Computed values

At the r2SCAN level, LaBiMnO6 in #163 shows a density of 6.64 g/cm³, an energy above competing phases of 16 meV/atom and a cohesive energy of 5.07 eV/atom.
According to a Pourbaix diagram (r2SCAN, with tabulated energies of ions and oxides), ErCuOS in #166 (pH: 7) has a driving force to decompose in water at pH 7 and 1.23 V of 2.17 eV per atom, a share of its atoms other than O and H that dissolve or leave as gas at pH 7 and 1.23 V of 67 % and a volume of the solids with oxygen that it turns into at pH 7 and 1.23 V, over its own of 0.4.
At the r2SCAN level, La12IrIn4 in #229 (no spin) shows a computed band gap of 0.00 eV.
According to PBEsol, HfZr2Ge in #86 has a density of 8.94 g/cm³, an energy above competing phases of 44 meV/atom and a states at Fermi level of 0.98 per eV per atom.
At the r2SCAN level, Hf6Ti2N9 in #71 shows a shear modulus of 155 GPa and a Young's modulus of 387 GPa.
According to r2SCAN, LuTh3C4 in #8 (remark: the magnetic order is undecided) has a net moment of 0.04 μB/atom.
According to r2SCAN+rVV10, CsSc4As2Te3 in #187 has a density of 5.30 g/cm³, an energy above competing phases of 45 meV/atom, a cohesive energy of 4.63 eV/atom and a states at Fermi level of 0.33 per eV per atom.
According to HSE06 with spin-orbit coupling where it matters, at 300 K, MgBe3Se4 in #38 has a density-of-states mass of the holes in HSE06 of 0.78 mₑ.
According to r2SCAN+rVV10, YB in R-3m has a density of 4.85 g/cm³, an energy above competing phases of 60 meV/atom and a cohesive energy of 5.75 eV/atom.
At the r2SCAN level, Pd3Pt3Sn2 in #194 shows a net moment of 0.00 μB/atom.
At the r2SCAN+rVV10 level, Ga2S3 in #185 shows an energy of formation of -0.78 eV/atom. As measured, Ga2S3 (Cc) has a formation enthalpy of -122.8 kcal/mol (298 K).
According to r2SCAN, a Ta3Au2C2(0001) slab in #166 (remark: on (0001), next to Au) has a barrier to splitting adsorbed H2O in r2SCAN of 1.53 eV, a barrier to splitting gaseous H2O in r2SCAN of 1.23 eV, an energy of H2O's fragments side by side in r2SCAN of 0.70 eV and a transition-state energy for splitting H2O in r2SCAN of 1.23 eV.
At the r2SCAN level, RhPt5Ge2 in #10 shows a net moment of 0.00 μB/atom.
At the r2SCAN level, a HfIrZn(041) slab in #63 shows a work function of 3.63 eV.
According to the study of adsorption in HSE06 (starting from r2SCAN's structures), a ZnAlAsS(11-20) slab in #160 (slab: large) has an adsorption energy of CO by HSE06 of -0.47 eV.
At the r2SCAN level, Pb2RuO6 in #136 shows a volume of 13.0 Å³/atom.